| Compound | Symmetry | System | Functional | Remark | Result | experimental value |
|---|---|---|---|---|---|---|
| SnGe | P63/mmc | - | r2SCAN meta-GGA | - | shear sound speed (polycrystalline) 1.768 km/s; Θ_D (elastic) 204.8 K | - |
| PtSn2VS8 | - | sheet, biaxial strain ε_∥ = -0.8% | DFT-LDA | - | mean nearest-neighbour distance 2.367 Å; thickness between the outermost atoms 2.971 Å; shortest center-to-vertex distance in the Pt coordination polyhedron 2.348 Å; d_max from Pt to its first coordination shell 2.364 Å | - |
| ScKNa2F6 | Fm-3m | - | DFT (PBEsol) | - | a 8.855 Å; ρ_calc 2.335 g cm⁻³; mean nearest-neighbour distance 2.268 Å | - |
| ZrSi2N4 | I-42d | - | PET-OMat-S (machine-learned potential) | - | cell volume per atom 10.7 Å^3/atom | - |
| LaNi2Ge2 | I4/mmm | - | r2SCAN meta-GGA | - | DOS within ~0.2 eV of E_F 0.749 states/eV per atom | - |
| TiZr2Al | R-3m | - | SevenNet-l3i5 (machine-learned potential) | - | cell volume per atom 19.9 Å^3/atom | - |
| Al2TeSe | P-6m2 | - | DFT-LDA | - | cell volume per atom 27.2 Å^3/atom | - |
| alumina (Al2O3) | R3m | - | HSE06@PBE | - | computed bandgap energy 5.76 eV | Al2O3 (sapphire, R-3c): band gap = 9.0 eV (300 K) |
| AlNaSi | P4/nmm | -1% (110) biaxial strain | DFT-LDA | - | cell volume per atom 19.6 Å^3/atom | unstrained AlNaSi (P4/nmm): volume = 21.03 Å³/atom (diffraction) |
| VSnPtSe6 | P3m1 | - | DFT-LDA | - | net magnetic moment μ 0.14 μB per atom | - |
| CdCuMg2 | Fm-3m | - | SCAN | - | cell volume per atom 17.4 Å^3/atom | - |
| GaSrLi3Te4 | P-43m | - | BLYP | - | ΔE_f -0.88 eV atom⁻¹ | - |
| NiAgAsCl | R3m | - | r2SCAN meta-GGA | doubtful: it includes the strain energy of another functional's geometry | ΔE_f -0.21 eV atom⁻¹ | - |
| Ti2CSn MAX phase | P63/mmc | +6.75% shear strain between [0001] and [1-100] | PET-MAD-S 1.6 (machine-learned potential) | - | E_strain 18.49 meV atom⁻¹; shear stress τ 5.713 GPa | - |
| CdZn3O4 | Cm | +2% biaxial strain in the (100) plane, other dimensions held | DFT (PBEsol) | - | mean nearest-neighbour distance 2.017 Å; shortest center-to-vertex distance in the Cd coordination polyhedron 2.172 Å; d_max from Cd to its first coordination shell 2.221 Å | - |
| zinc-blende SiGe | - | - | DFT (PBEsol) | - | harmonic mean of the directional hole effective masses 0.147 m₀ | - |
| GaInN2 | R3m | -2.4% (0001) biaxial strain | PET-MAD-S 1.6 (machine-learned potential) | - | E_strain 16.83 meV atom⁻¹; mean in-plane normal stress in the tension-positive convention -8.610 GPa | - |
| In2Cu | Immm | - | DFT (PBEsol) | - | ρ_calc 8.146 g cm⁻³; mean nearest-neighbour distance 2.656 Å; a 3.694 Å; unit cell dimension b 4.021 Å; unit-cell edge length c 8.046 Å; average distance from the Cu site to its 12 nearest neighbors 3.094 Å | - |
| Bi2Cu2SbNCl2 | R3m | under 1.5 GPa pressure | rVV10 | - | computed bandgap energy 0.00 eV | - |
| hexagonal tungsten carbide | - | +0.5% (0001) biaxial strain | DFT (PBE) | without LO-TO splitting | maximum zone-center phonon frequency (no LO-TO splitting) 597 cm^-1 | - |
| gray As | R-3m | +1.2% uniaxial strain along [1-100] | PBE+D3(BJ) | - | E_strain 1.082 meV atom⁻¹; uniaxial tensile stress (negative in compression) 1.384 GPa | - |
| MoW3Se8 | Imm2 | under biaxial strain of +1.6% in the (010) plane, other dimensions fixed | PBE+D3(BJ) | - | computed smallest valence-to-conduction band gap at the same k-point 1.262 eV | - |
| Ge2N2O | Imm2 | under uniaxial strain of +1.5% in the [010] direction | DFT (PBE) | - | harmonic mean of the directional hole effective masses 1.357 m₀; E_strain 1.412 meV atom⁻¹; uniaxial tensile stress (negative in compression) 2.189 GPa | - |
| BiNaTe2 | I41/amd | - | DFT (PBEsol) | - | relative energy vs. the P4/mmm polymorph -73.01 meV atom⁻¹ | - |